DFT results

Formula, Symmetry, System, experiment, Functional, Remark, Result
α-AuTi₃, Pm3̄m, -, volume = 17.83 Å³/atom (diffraction), EAM (force field), -, V/N 18 A^3/atom
GaIn₂P₃, I4̄m2, -, -, PET-OMat-S+D3(BJ) (machine-learned potential), -, V/N 24 A^3/atom
L12 Ag₃In, -, "(111) facet, film thickness 9.8 Å", -, r²SCAN+SOC, doubtful: it includes the strain energy of another functional's geometry, E_surf 0.7 J m⁻²
orthorhombic nickel monogermanide, -, "(010) facet, film thickness 7.0 Å", -, LDA, -, E_surf 1.9 J m⁻²
B20 manganese silicide, -, "(001) facet, film thickness 6.8 Å", -, PW91, -, magnetic moment per atom 0.9 Bohr magnetons per atom
ordered In₀.₅Al₁.₅NP, Pm, -, -, PBE, -, mean interatomic distance between phosphorus and its 4 nearest neighbouring atoms 2.342 Å
AlN₂Y, R3m, "(112̄0) facet, film thickness 5.1 Å", -, PBE, -, E_surf 1.0 J m⁻²
ordered Sn₀.₅Ge₀.₅Se₀.₇₅Te₀.₂₅, Pm, "nanosheet, number of layers: 1", -, rev-vdW-DF2, -, ΔHf -0.2 eV/atom
Ti2VMoN2, Imm2, -, -, PBEsol, -, V/N 12 A^3/atom
ordered In₀.₄Al₀.₆P₀.₄As₀.₆, R3m, "(112̄0) facet, film thickness 6.2 Å", -, PBE, -, E_surf 0.7 J m⁻²
ordered Cs₀.₈Rb₀.₂F, C2/m, "(010) facet, film thickness 6.4 Å", -, HSE06@PBE, -, calculated band gap 5.8 eV
HfSSe, Cm, "nanosheet, 2-layer-thick film", -, PBE, -, hole effective mass (harmonic mean over directions) 0.200 m₀
AgKO₂, P2₁/c, -, -, PBEsol, -, lattice constant a 5.921 Å; b lattice parameter 3.723 Å; lattice parameter c 5.551 Å; density 4.941 g/cm³; average distance from each atom to its closest neighbor 2.151 Å; conventional unit cell angle β 100.6 degrees
ordered MoAs₀.₅P₀.₅, Pmn2₁, "(100) facet, film thickness 4.9 Å", -, WC, doubtful: it includes the strain energy of another functional's geometry, E_surf 2.0 J m⁻²
cadmium(II) chloride, R3̄m, "neutral vacancy on the Cl sublattice, supercell size: 48 atoms", -, LDA, doubtful, net spin magnetization integrated over the cell 0.000 μB; largest on-site spin moment 0.000 μB
C₄Si₃Ti, P3m1, "(112̄0) facet, film thickness 4.7 Å", -, HSE06, -, calculated minimum vertical band gap 0.587 eV